{"formula": "ScMn₂Al₃", "sg": "Pmmm", "xc": "DFT-r2SCAN", "bulk modulus [GPa]": 84}
{"formula": "NiRhAl4", "sg": "R-3m", "xc": "DFT-PBE", "density [g/cm³]": 4.64, "energy above competing phases [meV/atom]": 128, "cohesive energy [eV/atom]": 4.59, "states at Fermi level [per eV per atom]": 0.47}
{"formula": "BaSrFe2O6", "sg": "P4/mmm", "xc": "DFT-r2SCAN", "remark": "the magnetic order is undecided", "net magnetic moment [μB per atom]": 0.80}
{"formula": "AlCr₃O₆", "sg": "C2", "xc": "r2SCAN+U", "volume [Å³ per atom]": 9.4}
{"formula": "ZnZrN₂", "sg": "P6₃mc", "xc": "r2SCAN+rVV10", "density [g/cm³]": 6.28, "energy above competing phases [meV/atom]": -51, "cohesive energy [eV/atom]": 5.49}
{"formula": "V₂O₅", "sg": "Cmcm", "xc": "DD-r2SCANH", "calculated band gap [eV]": 3.13, "experiment": "V2O5 (Pmmn): band gap = 2.2 eV"}
{"formula": "Na₂CdCl₄", "sg": "Pbam", "xc": "DFT-HSE06", "calculated least direct gap [eV]": 5.15}
{"formula": "BaHfN₂", "sg": "P4/nmm", "xc": "DD-r2SCANH with spin-orbit coupling", "calculated band gap [eV]": 2.53, "experiment": "band gap = 2.17 eV (polycrystal, optical absorption edge)"}
{"formula": "MoN", "sg": "R-3m", "xc": "DFT-r2SCAN", "volume [Å³ per atom]": 10.0, "experiment": "MoN (P63mc): volume = 10.01 Å³/atom (diffraction)"}
{"formula": "NpRhIrGaSi", "sg": "P4/nmm", "xc": "DFT-r2SCAN", "volume [Å³ per atom]": 17.4}
{"formula": "ZrTi₂Be₂B₂", "sg": "Cmmm", "xc": "DFT-r2SCAN", "calculated band gap [eV]": 0.00}
{"formula": "trirutile LiNbWO₆", "xc": "DFT-PBE", "volume [Å³ per atom]": 11.7, "experiment": "volume = 11.29 Å³/atom (diffraction)"}
{"formula": "MnSn", "sg": "P4/mmm", "xc": "DFT-r2SCAN", "largest atomic moment [μB]": 4.05, "magnetisation [T]": 0.00, "size of the spin polarisation at Fermi level [%]": 0.0, "lead of parallel spins over the best other order [meV per magnetic atom]": -201.2}
{"formula": "Li₂BaCdS₃", "sg": "P6₃mc", "xc": "r2SCAN+rVV10", "net magnetic moment [μB per atom]": 0.00}
{"formula": "EuPd₂Sb₂", "sg": "P4/nmm", "xc": "DFT-r2SCAN", "largest atomic moment [μB]": 6.85, "magnetisation [T]": 0.00, "size of the spin polarisation at Fermi level [%]": 0.0, "lead of parallel spins over the best other order [meV per magnetic atom]": -7}
{"formula": "ZnPdO₃", "sg": "R3̄", "xc": "vdW-DF-cx", "formation energy [eV per atom]": -0.89}
{"formula": "ZnInPS", "sg": "I2₁2₁2₁", "xc": "DFT-r2SCAN", "calculated least direct gap [eV]": 1.37}
{"formula": "LaBiNi₂O₆", "sg": "R3", "xc": "DFT-r2SCAN", "volume [Å³ per atom]": 11.3}
{"formula": "CaYbAs", "sg": "I4/mmm", "xc": "r2SCAN+rVV10", "volume [Å³ per atom]": 25.9}
{"formula": "Y₂NiWO₇", "sg": "Imma", "xc": "DFT-r2SCAN", "formation energy [eV per atom]": -2.80}
{"formula": "AgF₂", "sg": "Pbca", "case": "bands: r2scan", "xc": "constrained RPA (on r2SCAN's bands without spin)", "repulsion U in the frontier d bands by constrained RPA [eV]": 3.1, "ratio U/W of the frontier d bands by constrained RPA": 1.80, "ratio of the cost of moving an electron between two ions to its orbitals' spread by hopping": 1.85}
{"formula": "NaRu₂As₂", "sg": "I4/mmm", "xc": "DFT-r2SCAN", "density [g/cm³]": 6.95, "energy above competing phases [meV/atom]": 11, "cohesive energy [eV/atom]": 4.31, "states at Fermi level [per eV per atom]": 0.46}
{"formula": "Lu₂O₂IBr", "sg": "P2/m", "xc": "HSEsol", "formation energy [eV per atom]": -2.96}
{"formula": "CaLu₄Au₅", "sg": "Cmcm", "xc": "DFT-r2SCAN", "bulk modulus [GPa]": 86}